Formula  Symmetry  System  Method  Cell volume per atom [Å³/atom]  experiment
Cu2SiS3  Cmc2_1  -  r2SCAN+rVV10  17  -
Lu2Ni2O7  Fd-3m  -  r2SCAN  10  -
Fe2MnSi  Fm-3m  -  r2SCAN  11  volume 10.92 Å³/atom (diffraction)
Ca2NiV2O9  P2_1/m  -  r2SCAN+U  12  -
Ti2Rh3GeSb3  P3m1  -  PBEsol  19  -
Bi2Cd3OF10  C2  -  r2SCAN+rVV10  13  -
niobium (Nb)  Pmma  -  r2SCAN  18  Nb (Im-3m): volume 18.56 Å³/atom (diffraction)
Mg6Ni3Zn2InSb3Te6  P3m1  -  r2SCAN  23  -
YHf2ZrN4  R-3m  -  PBEsol  12  -
KBa2Sr2Ca2H5S4  Ccce  -  r2SCAN  23  -
ScZr6TaC8  Fm-3m  -  r2SCAN  13  -
CaLa2O2  I4/mmm  -  PBEsol  29  -
Ta8N13  Pmm2  NM calculation  r2SCAN  13  -
YHf3N5  Cmcm  -  PBEsol  12  -
Ca3HgSn2As2Se2  P-3m1  -  r2SCAN+rVV10  27  -
iron diboride (FeB2)  Pmma  -  r2SCAN  8  FeB2 (P6/mmm): volume 8.12 Å³/atom (diffraction)
Li2SrBi3TcO13  P-3  -  vdW-DF-cx  15  -
Ca2Sc2O5  R-3m  -  r2SCAN+rVV10  12  -
Hf5Ti2Sn2N6  P-6m2  -  r2SCAN  13  -
LiNbSeS  P63mc  -  r2SCAN+rVV10  17  -
V3Se3I  P3m1  -  r2SCAN+D4  22  -
LaPaO4  P4/mmm  -  r2SCAN  14  -
Os2Ga5Si  Fmmm  -  r2SCAN  18  -
RhAuAl3  P3m1  -  r2SCAN  16  -
Cu4S3  R-3m  -  r2SCAN  16  -
MgInI3  Cmcm  -  r2SCAN  36  -
RbRhSnO4  P2_1/m  -  r2SCAN  16  -
Mg2Ni2Ta2O9  P-3c1  -  r2SCAN+U  11  -
Nb3Mn2Si3  Cmcm  -  r2SCAN  15  -
Cd3Zn7Al4Se15  P1  -  r2SCANh  25  -
LaAc2V2N6  P4/nmm  -  r2SCAN  15  -
Sc11Te16  P2/m  -  r2SCAN+rVV10  29  -